Computed values

Within r2SCAN meta-GGA, Be1 Ca1 H4 (space group I41/a, #88) is found to have a density ρ of 1.58 g/cc, a signed distance to the hull of all other phases (positive above) of 39 meV atom⁻¹ and a crystal binding energy relative to isolated atoms of 2.96 eV/atom.

Within r2SCAN+U+rVV10, Cs3 F9 Mn2 (space group Cm, #8) (remark: the magnetic order is undecided) is found to have a largest atom-resolved magnetic moment of 3.23 μ_B, a magnetisation μ_0M of 0.37 T and an energy advantage of parallel spin alignment over the best alternative arrangement of 0.0 meV per magnetic atom.

Co1 Ge1 Li1 O4 (space group Imma, #74) (element: Li) was studied in r2SCAN+U, where its V_avg for complete Li removal equals 5.37 V.

Gd1 Li1 Si1 (space group P-62m, #189) was studied in DFT (PBE), where its B_0 equals 58 GPa.

Within HSE06 hybrid DFT, Ba1 Cl4 Pt1 (space group P42/mmc, #131) is found to have a calculated energy gap of 3.08 eV.

Within r2SCAN meta-GGA, B1 N2 Sc1 (space group I-42d, #122) is found to have a density ρ of 4.05 g/cc and a crystal binding energy relative to isolated atoms of 6.23 eV/atom.

Within r2SCAN+U, schafarzikite-type CoAs2O4 is found to have a density ρ of 4.56 g/cc and a signed distance to the hull of all other phases (positive above) of -13 meV atom⁻¹.

EuIrGaSn (space group Amm2) was studied in DFT-LDA, where its largest atom-resolved magnetic moment equals 6.62 μ_B, its magnetisation μ_0M equals 0.99 T, its magnitude of the spin polarization at the Fermi level equals 44 % and its energy advantage of parallel spin alignment over the best alternative arrangement equals 6 meV per magnetic atom.

Within r2SCAN meta-GGA, PbCuVO4(OH) (space group Pnma) is found to have a maximum altermagnetic spin splitting of 0.10 eV, an average AM spin splitting of 0.013 eV and an energy of the lowest non-altermagnetic order relative to the lowest altermagnetic order of 1.2 meV per magnetic atom.

Cl2 Nb1 Se2 (space group P-1, #2) was studied in r2SCAN+rVV10, where its density ρ equals 4.53 g/cc, its signed distance to the hull of all other phases (positive above) equals -8 meV atom⁻¹ and its crystal binding energy relative to isolated atoms equals 4.13 eV/atom.

Within r2SCAN meta-GGA, RuBeSi (space group Cmcm) is found to have a net spin moment of 0.00 μ_B/atom.

Fe1 La2 Na1 O6 (space group P21/c, #14) was studied in DFT (PBE), where its largest atom-resolved magnetic moment equals 2.21 μ_B, its magnetisation μ_0M equals 0.00 T and its energy advantage of parallel spin alignment over the best alternative arrangement equals -4 meV per magnetic atom.

Within GW (G0W0 from HSE06), Rb3SbO2Cl4 (space group P4/mbm) (start: HSE06) is found to have a calculated energy gap of 3.86 eV.

Ba3 Lu2 O6 (space group I4/mmm, #139) was studied in r2SCAN meta-GGA, where its net spin moment equals 0.00 μ_B/atom.

Within G0W0 from r2SCAN (with r2SCAN's spin-orbit coupling added), Br1 I1 Rb2 (space group R-3m, #166) is found to have a calculated direct bandgap E_g,dir (G0W0 with SOC) of 6.26 eV and a calculated direct QP gap minus fundamental QP gap (G_0W_0, SOC included) of 0.00 eV.

Within a Pourbaix diagram (r2SCAN, with tabulated energies of ions and oxides), quadruple perovskite YCu3Mn4O12 is found to have a maximum fraction of atoms other than O and H dissolved or released as gas at pH 14 between 0.6 and 1.5 V of 88 %, a V(O-containing solid products)/V(parent) at maximum ΔG_pbx over 0.6 to 1.5 V, pH 14 of 0.3 and a maximum Pourbaix decomposition energy at pH 14 from 0.6 to 1.5 V of 0.13 eV/atom.